compound & symmetry & theory & remark & result & observed \\
\hline
rhombohedral Ba3 Dy4 O9 & R-3c, rhombohedral & DFT (r2SCAN) & 4f levels left out & computed band gap 4.4 eV & - \\
SrSi2O2N2 & P21 & DFT (PBE) & - & volume 13 Å³ per atom & - \\
triclinic Cl4 Fe2 O1 & P-1, triclinic & r2SCAN+U & - & largest atomic moment 3.57 μB; magnetisation 0.00 T; lead of parallel spins over the best other order -192 meV per magnetic atom & - \\
Hf2CuAl3 & P63/mmc & DFT (r2SCAN) & - & net magnetic moment 0.2 μB per atom & - \\
tetragonal Cs1 Ir1 O4 & I4₁/amd, tetragonal & hybrid DFT (HSE06) & - & computed band gap 1.7 eV & - \\
rhombohedral Ag3 P1 S4 & R3, rhombohedral & r2SCANh & - & volume 21 Å³ per atom & Ag3 P1 S4 (Pmn21): volume 21.32 Å³/atom (diffraction) \\
monoclinic F4 Fe1 K1 & Pm, monoclinic & DFT (PBE) & - & net magnetic moment 0.3 μB per atom & - \\
tetragonal Mn1 Nb1 O4 & I4₁md, tetragonal & PBE+U & - & largest atomic moment 3.45 μB; magnetisation 0.67 T; lead of parallel spins over the best other order 24 meV per magnetic atom & - \\